KNa2BiBr6 (R3)
functional: HSE06 hybrid DFT
calculated band gap: 4.49 eV

LaMg2Ru (Pnma)
functional: r2SCAN meta-GGA
interband ε2 (3 eV): 13
interband ε2 (5 eV): 5.0

Ta4MoAs4 (I4/m)
functional: r2SCAN meta-GGA
resistivity times mean free path along worst axis: 33.5 ×10⁻¹⁶ Ω m²

CsTcF5 (Pmc21)
functional: r2SCAN meta-GGA
electron mass (along a): 27 m_e

La2IrPt (Amm2)
functional: r2SCAN meta-GGA
electrons per atom (filled shells, Pt 5d): 8.9
band centre from the Fermi level (filled shells, Pt 5d): -3.48 eV

CeRu4B4 (I4_1/acd)
functional: r2SCAN meta-GGA
bulk modulus: 261 GPa

ScInTeO6 (P-31c)
functional: r2SCAN meta-GGA
energy above hull: 72 meV/atom
cohesive energy: 4.93 eV/atom
density: 5.87 g/cm³
formation energy with spin-orbit coupling: -2.058 eV/atom

K2S2O6 (P321)
functional: r2SCAN meta-GGA
electrons per atom (filled shells, K 3p): 6.0
band centre from the valence band top (filled shells, K 3p): -10.82 eV
electrons per atom (filled shells, S 3p): 1.8
band centre from the valence band top (filled shells, S 3p): -6.24 eV
electrons per atom (filled shells, O 2p): 4.9
band centre from the valence band top (filled shells, O 2p): -2.66 eV

La2RhCu (Amm2)
functional: r2SCAN meta-GGA
mean Bader basin volume (La): 23.8 Å³
mean Bader basin volume (Rh): 26.8 Å³
mean Bader basin volume (Cu): 22.4 Å³

chromium trifluoride (CrF3) (Fd-3m)
functional: r2SCAN+U
bulk modulus: 63 GPa
expt.: CrF3 (R-3c): bulk modulus = 29.2 GPa (high-pressure neutron powder diffraction)

ZrMn4Si2 (P4_2/mnm)
functional: r2SCAN meta-GGA
magnetic moment: 0.00 μB per atom

NH4LuP2O7 (P2_1/c)
functional: r2SCAN with spin–orbit coupling
valence spin splitting: 0.00 meV
valence spin splitting coefficient α: 0.00 eV Å
conduction spin splitting: 0.00 meV
conduction spin splitting coefficient α: 0.00 eV Å

KPuP2S7 (P2_1/c)
functional: r2SCAN shifted to the HSE06 gap
refractive index at long wavelengths: 2.09
electronic permittivity: 4.36
refractive index at 589 nm: 2.14
birefringence at long wavelengths: 0.079
birefringence at 589 nm: 0.092
Abbe number: 26

Li2SnSe3 (Cc)
functional: r2SCAN+rVV10
bulk modulus: 30 GPa

LiTaO2 (P6_3/mmc)
functional: r2SCAN meta-GGA
energy above hull: 0.0 meV/atom
cohesive energy: 6.39 eV/atom
density: 9.63 g/cm³
formation energy with spin-orbit coupling: -2.580 eV/atom

Sc4SnGeN (Cmcm)
functional: r2SCAN meta-GGA
states at the Fermi level per eV per atom of its element (Sc 3d): 1.10
states at the Fermi level per eV per atom of its element (Sn 5s): 0.008
states at the Fermi level per eV per atom of its element (Sn 5p): 0.11
states at the Fermi level per eV per atom of its element (Ge 4s): 0.008
states at the Fermi level per eV per atom of its element (Ge 4p): 0.11
states at the Fermi level per eV per atom of its element (N 2p): 0.046

PbMnCl6 (R-3m)
functional: HSE06 hybrid DFT
sizes of the largest moments within atomic spheres (Mn): 3.16 μB

BaRh2Zn3 (Cmcm)
functional: r2SCAN meta-GGA
states at the Fermi level: 0.36 per eV per atom

La2RuPt3Al4 (P-4m2)
functional: r2SCAN meta-GGA
width of hyperbolic range: 0.00 eV
mean interband ε2 from 800 to 2500 nm: 36

Ba3Mn2NbO9 (C2/m)
functional: r2SCAN+U
field gradient Vzz (Mn): -1.83 ×10²¹ V/m²
field gradient's asymmetry (Mn): 0.03
quadrupole coupling size (Mn): 14.6 MHz
highest NQR line (Mn): 4.37 MHz
field gradient Vzz (Nb): -8.27 ×10²¹ V/m²
field gradient's asymmetry (Nb): 0.05

Sr2RhO3 (Immm)
functional: HSE06 hybrid DFT
calculated least direct gap: 1.41 eV

Ni2Pd3O8 (C2/m)
functional: r2SCAN+U
calculated band gap: 1.21 eV

VPd3Au2 (Cmmm)
functional: r2SCAN meta-GGA
states at the Fermi level: 0.53 per eV per atom

C10H9F2N3O (P-1)
functional: r2SCAN+rVV10
volume: 9.4 Å³ per atom

Ca3Ni3Ge (Cmcm)
functional: r2SCAN meta-GGA
width of hyperbolic range: 0.00 eV
mean interband ε2 from 800 to 2500 nm: 30

CaPdZnGa2 (I-4m2)
functional: r2SCAN meta-GGA
interband ε2 (3 eV): 6.1
interband ε2 (5 eV): 6.7

ZrS2Br2 (P-1)
functional: HSE06 hybrid DFT
calculated least direct gap: 2.32 eV
calculated band gap with spin-orbit coupling: 2.26 eV

TiV2 (I4/mmm)
functional: r2SCAN meta-GGA
colour CIELAB (L*): 77
colour CIELAB (a*): -2
colour CIELAB (b*): 3
colour CIELAB (C*): 4

ZnAl2SeS3 (P1)
functional: r2SCAN meta-GGA
elastic constant (C45): -0.4 GPa
elastic constant (C46): 0.0 GPa
elastic constant (C56): 0.5 GPa

C8H24AlGe2P (P-1)
functional: r2SCAN with spin–orbit coupling
r2SCAN gap with the coupling: 4.20 eV

Mg2InNbN4 (Pmn21)
functional: r2SCAN shifted to the HSE06 gap
refractive index at long wavelengths: 2.32
electronic permittivity: 5.36
refractive index at 589 nm: 2.41
birefringence at long wavelengths: 0.079
birefringence at 589 nm: 0.098
Abbe number: 20

Mg7IrPt2 (P3m1)
functional: r2SCAN meta-GGA
mean Bader charge (Mg): 1.52 e
mean Bader charge (Ir): -4.00 e
mean Bader charge (Pt): -3.32 e